Benchmark for Cr2O3 (R-3c)

Electronic dielectric constant. Calculations give 9.43 with BLYP, 9.88 with DFT (PBE), 5.7 with r2SCAN+U with independent particles and G0W0's gap, on the r2SCAN+U structure, 5.98 with r2SCAN+U with independent particles and r2SCAN+U's gap, on the r2SCAN+U structure, 5.11 with r2SCAN+U with independent particles and HSE06's gap, on the r2SCAN+U structure, 10.1 with PBE+D3, 6.46 with PBE+U, 5.37 with HSEsol, 5.21 with PBE0, 5.23 with HSE06 hybrid DFT, 5.26 with HSE06, on the structure from r2SCAN+U, 16.1 with DFT-LDA, 11.6 with DFT (PBEsol) and 9.67 with revPBE+D3. Experiment gives 6.5 (square of refractive index).

Cohesive energy. Calculations give 5.7 eV/atom with r2SCAN+rVV10, 5.22 eV/atom with RPA, on the r2SCAN+U structure, 5.53 eV/atom with r2SCAN meta-GGA and 5.5 eV/atom with DFT (PBE). In the lab it is 5.57 eV per atom (rhombohedral, atomization enthalpy at 298 K, thermochemical cycle) and 2680.4 kJ/mol, or 5.5561 eV per atom (298.15 K, atomisation enthalpy at 298 K).

Transverse speed of sound. Calculations give 4.81 km/s with r2SCAN+U. Experiment gives 4.851 km/s (α-Al2O3 type (trigonal), single crystal, 293 K, Hill average, ultrasonic pulse).

C12. Calculations give 153 GPa with r2SCAN+U, 149 GPa with r2SCAN meta-GGA, 152 GPa with SCAN, 135 GPa with PBE+D3, 155 GPa with r2SCAN+D3, 156 GPa with HSE06 hybrid DFT, 153 GPa with DFT-LDA, 158 GPa with PBE0, 129 GPa with DFT (PBE), 139 GPa with DFT (PBEsol), 136 GPa with vdW-DF-cx, 120 GPa with revPBE, 159 GPa with r2SCANh and 123 GPa with BEEF-vdW. Experiment gives 148 GPa (single crystal).

Band gap. Calculations give 3.90 eV with G₀W₀@r2SCAN+U, on the r2SCAN+U structure, 4.52 eV with HSE06, on the r2SCAN+U structure, 5.32 eV with PBE0, on the r2SCAN+U structure, 1.32 eV with DFT-LDA, 2.58 eV with r2SCAN meta-GGA, 3.76 eV with mBJ, on the r2SCAN+U structure, 3.04 eV with r2SCAN+U+rVV10, 4.60 eV with B3LYP, 3.46 eV with GW (G₀W₀@r2SCAN), 4.53 eV with HSE06 hybrid DFT, 5.81 eV with HISS, on the r2SCAN+U structure, 1.38 eV with DFT (PBEsol), 1.60 eV with DFT (PBE) and 1.63 eV with rVV10. Experiment gives 3.4 eV and 3.3 eV (crystalline).

Volume. Calculations give 9.61 Å³/atom with PBE0, 9.55 Å³/atom with r2SCAN0, 9.73 Å³/atom with DFT (PBE), 10.25 Å³/atom with MACE-MPA-0 (machine-learned potential), 9.52 Å³/atom with optB86b-vdW, 9.28 Å³/atom with AM05, 9.317 Å³/atom with DFT (PBEsol), 9.61 Å³/atom with HSE06 hybrid DFT, 9.64 Å³/atom with r2SCAN+U+rVV10, 9.86 Å³/atom with B3LYP, 10.28 Å³/atom with SevenNet-l3i5 (machine-learned potential), 10.02 Å³/atom with PBE+U, 9.59 Å³/atom with revPBE+D3 and 8.861 Å³/atom with DFT-LDA. In the lab it is 9.64 Å³/atom (diffraction), 9.66 Å³/atom (diffraction), 9.64 Å³/atom (298 K, diffraction) and 9.65 Å³/atom (diffraction).

Young's modulus. Calculations give 304 GPa with r2SCAN meta-GGA, 257 GPa with vdW-DF3-opt2, 232 GPa with DFT-LDA, 323 GPa with HSE06 hybrid DFT, 277 GPa with PBE+U, 248 GPa with AM05, 327 GPa with HSE06+D3, 316 GPa with LAK, 306 GPa with r2SCAN+D4, 257 GPa with DFT (PBE), 253 GPa with DFT (PBEsol), 323 GPa with PBE0, 260 GPa with BEEF-vdW and 257 GPa with rev-vdW-DF2. Experiment gives 276 GPa (probably elevated), 283 GPa (bulk oxide) and 314 GPa (experimental value quoted through Pina et al.).

C13. Calculations give 152 GPa with BLYP, 192 GPa with DFT (PBEsol), 169 GPa with DFT (PBE), 217 GPa with DFT-LDA, 183 GPa with r2SCAN+D3, 176 GPa with PBE0, 181 GPa with optB86b-vdW, 152 GPa with BEEF-vdW, 171 GPa with rVV10, 178 GPa with PBE+D3, 192 GPa with HSEsol, 175 GPa with HSE06 hybrid DFT, 178 GPa with r2SCAN meta-GGA and 182 GPa with r2SCAN0. Experiment gives 175 GPa (single crystal).

Density. Calculations give 5.24 g/cm³ with r2SCAN meta-GGA, 5.24 g/cm³ with r2SCAN+U+rVV10, 5.19 g/cm³ with DFT (PBE), 5.2 g/cm³ with r2SCAN+U, 5.04 g/cm³ with PBE+U, 5.28 g/cm³ with r2SCAN+rVV10, 5.25 g/cm³ with HSE06 hybrid DFT, 5.418 g/cm³ with DFT (PBEsol) and 5.695 g/cm³ with DFT-LDA. Measurements give 5.21 g/cm³ (corundum) and 5.22 g/cm³ (296 K, bulk).

C44. Calculations give 146 GPa with rev-vdW-DF2, 133 GPa with RPBE, 172 GPa with r2SCAN0, 163 GPa with HSE06 hybrid DFT, 159 GPa with r2SCAN+D4, 141 GPa with DFT (PBE), 154 GPa with AM05, 172 GPa with DFT-LDA, 146 GPa with PBE+D3, 157 GPa with r2SCAN meta-GGA, 153 GPa with DFT (PBEsol), 170 GPa with HSEsol, 154 GPa with B3LYP and 163 GPa with PBE0. In the lab it is 159 GPa (eskolaite, 298 K).